Calculated properties

Calculations on monoclinic Y8P4S3 (space group C2/m, #12) with r2SCAN meta-GGA yield a theoretical E_g of 0.00 eV. Calculations on cubic ordered Hg0.25Cd0.75Se (space group P-43m, #215) with Boltzmann equation in r2SCAN+rVV10 yield a relative coherence contribution to the lattice thermal conductivity at room temperature (BTE, r2SCAN) of 8.81 %, a ratio of largest to smallest principal lattice thermal conductivity at room temperature from the phonon Boltzmann equation at the r²SCAN level of 1.00, a smallest eigenvalue of the κ_L tensor at room temperature (r2SCAN-BTE) of 1.19 W/(m·K), an average relative linewidth ⟨Γ/ω⟩ at room temperature from the r2SCAN phonon Boltzmann equation of 3.40 % and a r2SCAN BTE lattice thermal conductivity at room temperature, averaged over x, y and z of 1.19 W/(m·K). With r2SCANh, we obtain for monoclinic Y2O2(O2) (space group C2/m, #12) a volume of 12.8 Å^3/atom. In the lab, Y2O2(O2) (P21/c) shows a volume of 17.16 Å³/atom (diffraction). With r2SCAN+rVV10, we obtain for tetragonal AlSb2Te (space group P4/mmm, #123) a G-modulus of 27 GPa and a tensile modulus of 70 GPa. With r2SCAN+rVV10, we obtain for Na2Mg3F8 (space group C2/m) a B_0 of 58 GPa. With r2SCAN0, of the electrons alone, at long wavelengths, we obtain for rhombohedral Ba3Lu4O9 (space group R32, #155) a birefringence Δn of 0.030 and a refractive index (RI) of 1.903. With r2SCAN meta-GGA, we obtain for LuAlO3 (space group Pnma) (temperature: 350) a r2SCAN BTE lattice thermal conductivity along c at 350 K of 9.48 W/(m·K). Calculations on the (110) facet of cubic Fe2MnSi (space group F-43m, #216) with r2SCAN meta-GGA yield a vacuum work function of 4.49 eV. Calculations on Ca2TiSnSi2O10 (space group P-1) (temperature: 300, mass of: Sn, mass: 47.9) with Boltzmann equation in r2SCAN, with Sn's mass set to 47.9 yield an average lattice thermal conductivity at room temperature (BTE, r2SCAN) with the atomic mass of one element changed of 3.24 W/(m·K), a r2SCAN Boltzmann-transport lattice thermal conductivity κ_l along the best-conducting direction at room temperature after mass substitution on one element of 3.77 W/(m·K), a lattice thermal conductivity along the least conductive direction at room temperature (BTE, r2SCAN, one element's atomic mass modified) of 2.40 W/(m·K), a ratio of maximum to minimum directional lattice thermal conductivity at room temperature from the Boltzmann transport equation with r2SCAN and an altered atomic mass for one element of 1.57, an orientationally averaged lattice thermal conductivity κ_l at room temperature with monoisotopic elements and mass substitution on one species (Peierls–Boltzmann equation, r2SCAN) of 3.25 W/(m·K) and an average phonon linewidth-to-frequency ratio at room temperature from the r2SCAN Boltzmann transport equation with the mass of one element modified of 4.50 %. With r2SCANh, we obtain for monoclinic GeV3O9 (space group C2/c, #15) a theoretical E_g of 1.32 eV. Calculations on monoclinic CsInI2 (space group P2_1/c, #14) with phonons at Γ and the response to a field (r2SCAN+rVV10) yield a static permittivity entered in the AMSET transport calculation of 12.4 and an effective polar-optical-phonon (POP) energy of 10 meV. Calculations on triclinic ordered Cd0.5Zn1.5AuGaS4 (space group P1, #1) with Boltzmann equation in the hybrid HSE06 yield a coherence fraction κ_C/κ_L at room temperature (HSE06, BTE) of 42.05 %, a ratio of the largest to the smallest principal lattice thermal conductivity at room temperature calculated with the HSE06 hybrid functional of 1.29, a κ_L along the lowest-κ_L direction (HSE06, 300 K) of 0.34 W/(m·K), a mean phonon Γ/ω (HSE06, 300 K) of 6.4 % and a mean phonon thermal conductivity at room temperature from Boltzmann transport with the HSE06 hybrid functional of 0.39 W/(m·K). With r2SCAN+D4, with independent particles, we obtain for Sb4TeSe2 (space group R-3m) (gap: HSE06) a thickness for OD 3 at 193 nm of 68 nm, a film RI at 193 nm of 0.98 and a k (film, λ = 193 nm) of 1.66. With r2SCAN, with independent particles, we obtain for cubic Pa2Co6B (space group Fm-3m, #225) (gap: HSE06) a thickness for OD 3 at 193 nm of 50 nm, a film RI at 193 nm of 1.24 and a k (film, λ = 193 nm) of 2.23. Calculations on the (111) facet of orthorhombic GaTaBr8 (space group Cmcm, #63) with r2SCAN meta-GGA yield an ionization potential of 7.32 eV. With r2SCAN+rVV10, we obtain for Y3Te2S2 (space group C2/m) a volume of 27.6 Å^3/atom.